{"compound": "trigonal Sc2InN3", "space_group": "P-3m1", "system": "+1% biaxial strain in the (10-10) plane", "method": "DFT (PBEsol)", "remark": "without LO-TO splitting", "highest phonon wavenumber at q = 0 (without LO–TO splitting) [cm⁻¹]": 619}
{"compound": "WS2", "system": "sheet", "method": "DFT (PBE)", "remark": "without LO-TO splitting", "highest phonon wavenumber at q = 0 (without LO–TO splitting) [cm⁻¹]": 422}
{"compound": "monoclinic Co3NiGe2", "space_group": "Pm", "method": "MACE-MPA-0 (machine-learned potential)", "remark": "without LO-TO splitting", "highest phonon wavenumber at q = 0 (without LO–TO splitting) [cm⁻¹]": 283}
{"compound": "alpha-Co", "space_group": "P6_3/mmc", "system": "+1.2% biaxial strain in the (0001) plane", "method": "DFT (PBEsol)", "remark": "without LO-TO splitting", "highest phonon wavenumber at q = 0 (without LO–TO splitting) [cm⁻¹]": 267}
{"compound": "cubic Li3Bi", "system": "+2.4% biaxial strain in the (001) plane, other dimensions held", "method": "DFT (PBEsol)", "remark": "without LO-TO splitting", "highest phonon wavenumber at q = 0 (without LO–TO splitting) [cm⁻¹]": 308}
{"compound": "cubic Hf3GeO8", "space_group": "P-43m", "method": "DFT (PBE)", "remark": "without LO-TO splitting", "highest phonon wavenumber at q = 0 (without LO–TO splitting) [cm⁻¹]": 715}
{"compound": "LiMg4As3", "space_group": "P-6m2", "method": "PET-OMAD-S (machine-learned potential)", "remark": "without LO-TO splitting", "highest phonon wavenumber at q = 0 (without LO–TO splitting) [cm⁻¹]": 494}
{"compound": "wurtzite InP", "space_group": "P63mc", "method": "DFT (PBEsol)", "remark": "without LO-TO splitting", "highest phonon wavenumber at q = 0 (without LO–TO splitting) [cm⁻¹]": 329, "expt.": "InP (zincblende, F-43m): highest zone-centre phonon 308.2 cm⁻¹ (4.2 K, quoted from earlier work)"}
{"compound": "2H-WSe2", "space_group": "P63/mmc", "system": "-1% biaxial strain in the (0001) plane", "method": "PBE+D3(BJ)", "remark": "without LO-TO splitting", "highest phonon wavenumber at q = 0 (without LO–TO splitting) [cm⁻¹]": 310, "expt.": "unstrained WSe2 (P63/mmc): highest zone-centre phonon 310 cm⁻¹ (resonant Raman scattering)"}
{"compound": "cubic ZrN", "space_group": "Fm-3m", "system": "on the lattice of TiN", "method": "DFT (r2SCAN)", "remark": "without LO-TO splitting", "highest phonon wavenumber at q = 0 (without LO–TO splitting) [cm⁻¹]": 725}
{"compound": "zinc-blende GaN", "space_group": "F-43m", "method": "PET-OMat-S (machine-learned potential)", "remark": "without LO-TO splitting", "highest phonon wavenumber at q = 0 (without LO–TO splitting) [cm⁻¹]": 513, "expt.": "highest zone-centre phonon 552 cm⁻¹"}
{"compound": "Zn2SeS", "space_group": "P3m1", "system": "-2% uniaxial strain along [11-20]", "method": "DFT (PBEsol)", "remark": "without LO-TO splitting", "highest phonon wavenumber at q = 0 (without LO–TO splitting) [cm⁻¹]": 332}
{"compound": "stannite Cu2CdSiTe4", "method": "SevenNet-0+D3(BJ) (machine-learned potential)", "remark": "without LO-TO splitting", "highest phonon wavenumber at q = 0 (without LO–TO splitting) [cm⁻¹]": 322}
{"compound": "tetragonal GeSe2", "space_group": "I-42d", "system": "+3% uniaxial strain along [001]", "method": "DFT (PBE)", "remark": "without LO-TO splitting", "highest phonon wavenumber at q = 0 (without LO–TO splitting) [cm⁻¹]": 281}
{"compound": "Rb2ZrF6", "space_group": "P-3m1", "method": "DFT (PBE)", "remark": "without LO-TO splitting", "highest phonon wavenumber at q = 0 (without LO–TO splitting) [cm⁻¹]": 554}
{"compound": "tetragonal Na2MnNiO4", "space_group": "I-4m2", "method": "PET-OMat-S (machine-learned potential)", "remark": "without LO-TO splitting", "highest phonon wavenumber at q = 0 (without LO–TO splitting) [cm⁻¹]": 544}
{"compound": "rhombohedral BiSbSeTe2", "space_group": "R3m", "system": "+1.5% biaxial strain in the (0001) plane, other dimensions held", "method": "PBE+D3(BJ)", "remark": "without LO-TO splitting", "highest phonon wavenumber at q = 0 (without LO–TO splitting) [cm⁻¹]": 165}
{"compound": "ε-FeSi", "space_group": "P2_13", "method": "DFT (PBEsol)", "remark": "without LO-TO splitting", "highest phonon wavenumber at q = 0 (without LO–TO splitting) [cm⁻¹]": 482, "expt.": "highest zone-centre phonon 436 cm⁻¹ (cubic B20, Raman scattering)"}
{"compound": "Hf3Ti5N8", "space_group": "Pmmm", "method": "PET-OMAD-S (machine-learned potential)", "remark": "without LO-TO splitting", "highest phonon wavenumber at q = 0 (without LO–TO splitting) [cm⁻¹]": 664}
{"compound": "rhombohedral Sb2Se2Te", "space_group": "R-3m", "system": "+2% biaxial strain in the (0001) plane", "method": "PET-MAD-S 1.6+D3(BJ) (machine-learned potential)", "remark": "without LO-TO splitting", "highest phonon wavenumber at q = 0 (without LO–TO splitting) [cm⁻¹]": 198}
{"compound": "Cd4HgZnS6", "space_group": "Cm", "method": "Stillinger-Weber (force field)", "remark": "without LO-TO splitting", "highest phonon wavenumber at q = 0 (without LO–TO splitting) [cm⁻¹]": 421}
{"compound": "tetragonal LaRh2InPb", "space_group": "I4mm", "method": "MACE-MPA-0 (machine-learned potential)", "remark": "without LO-TO splitting", "highest phonon wavenumber at q = 0 (without LO–TO splitting) [cm⁻¹]": 192}
{"compound": "trigonal ScAlAs2", "space_group": "P3m1", "method": "DFT-LDA", "remark": "without LO-TO splitting", "highest phonon wavenumber at q = 0 (without LO–TO splitting) [cm⁻¹]": 331}
{"compound": "Ga3Al3Sb2N4", "space_group": "Cm", "method": "PET-OMat-S (machine-learned potential)", "remark": "without LO-TO splitting", "highest phonon wavenumber at q = 0 (without LO–TO splitting) [cm⁻¹]": 627}
{"compound": "calcite-type GaBO3", "method": "PET-OMat-S (machine-learned potential)", "remark": "without LO-TO splitting", "highest phonon wavenumber at q = 0 (without LO–TO splitting) [cm⁻¹]": 1206}
{"compound": "B2 AuZn", "space_group": "Pm-3m", "method": "PBE+D3(BJ)", "remark": "without LO-TO splitting", "highest phonon wavenumber at q = 0 (without LO–TO splitting) [cm⁻¹]": 159}
{"compound": "diamond cubic Sn", "method": "GFN1-xTB (tight binding)", "remark": "without LO-TO splitting", "highest phonon wavenumber at q = 0 (without LO–TO splitting) [cm⁻¹]": 214, "expt.": "Sn (diamond cubic (alpha-Sn), Fd-3m): highest zone-centre phonon 198 cm⁻¹ (film, 300 K, Raman spectroscopy)"}
{"compound": "trigonal Mo2S3Te", "space_group": "P3m1", "system": "-0.75% uniaxial strain along [0001]", "method": "PBE+D3(BJ)", "remark": "without LO-TO splitting", "highest phonon wavenumber at q = 0 (without LO–TO splitting) [cm⁻¹]": 452}
{"compound": "trigonal Ge2Si", "space_group": "P-3m1", "method": "DFT-LDA", "remark": "without LO-TO splitting", "highest phonon wavenumber at q = 0 (without LO–TO splitting) [cm⁻¹]": 408}
{"compound": "cubic NaF", "space_group": "Fm-3m", "system": "on the lattice of AgF", "method": "DFT (PBE)", "remark": "doubtful; without LO-TO splitting", "highest phonon wavenumber at q = 0 (without LO–TO splitting) [cm⁻¹]": 135, "expt.": "unstrained NaF (rock-salt, Fm-3m): zone-centre TO phonon 239 cm⁻¹ (neutron scattering)"}
{"compound": "GaAlP2", "space_group": "P-4m2", "method": "PET-OMat-S (machine-learned potential)", "remark": "without LO-TO splitting", "highest phonon wavenumber at q = 0 (without LO–TO splitting) [cm⁻¹]": 424}
{"compound": "tetragonal YSi2TaO8", "space_group": "I-4m2", "method": "DFT-LDA", "remark": "without LO-TO splitting", "highest phonon wavenumber at q = 0 (without LO–TO splitting) [cm⁻¹]": 1070}